rVV10 gives Y2H2TeSe3 in Pm a formation energy of -1.03 eV atom⁻¹.
DFT (r2SCAN) predicts that LaPtGe3 in I4mm has an a-axis length of 4.538 angstrom, a cell parameter along the c axis of 9.858 angstrom, a D_calc of 9.027 g cm⁻³ and a mean nearest-neighbour distance of 2.641 angstrom.
optB86b-vdW gives BaAg3Ga in I4mm (remark: doubtful: it includes the strain energy of another functional's geometry) a formation energy of -0.25 eV atom⁻¹.
WC predicts that ScInN2 in R-3m has a formation energy of -1.16 eV atom⁻¹.
MACE-MPA-0 (machine-learned potential) predicts that Sc2Se in P63mc (on the lattice of Sc2S) has a softest optical mode frequency at q = 0 (negative if unstable) of 71.64 1/cm.
HISS gives T′-lanthanum cuprate in I4/mmm (-2.25% (100) biaxial strain) (remark: without LO-TO splitting) a highest-frequency Γ mode without LO–TO splitting of 534 1/cm. In the lab, unstrained La2CuO4 (Cmce) shows a highest zone-centre phonon of 684 cm⁻¹ (10 K, infrared reflectance with Kramers-Kronig analysis).
DFT (PBEsol) gives TiTa2Al4 in I4/mmm a C44 of 90.98 GPa, a νH of 0.231, a polycrystalline longitudinal sound velocity of 5.942 km/s, a polycrystalline transverse sound velocity of 3.515 km/s and a Debye temperature derived from elastic moduli of 452.5 K.
MACE-MPA-0 (machine-learned potential) predicts that Mn2CoNi9 in P-3m1 has a softest optical mode frequency at q = 0 (negative if unstable) of 120.8 1/cm.
DFT (r2SCAN) gives double perovskite MgLa2GeO6 (+2% uniaxial strain parallel to [11-20]) (remark: without LO-TO splitting) a highest-frequency Γ mode without LO–TO splitting of 713 1/cm.
BEEF-vdW predicts that Y2CuZnP2O2 in P-4m2 has a calculated bandgap energy of 0.00 eV.
DFT (r2SCAN) predicts that LiBiOSe in P4/nmm (-2.25% (001) biaxial strain) has an a-axis length of 3.884 angstrom, a cell parameter along the c axis of 9.178 angstrom, a D_calc of 7.456 g cm⁻³, a mean nearest-neighbour distance of 2.416 angstrom, a min. O–1NN distance of 2.316 angstrom and a longest O bond length in the first coordination shell of 2.316 angstrom.
optB88-vdW predicts that distrontium cuprate in Immm has a softest optical mode frequency at q = 0 (negative if unstable) of 118.8 1/cm.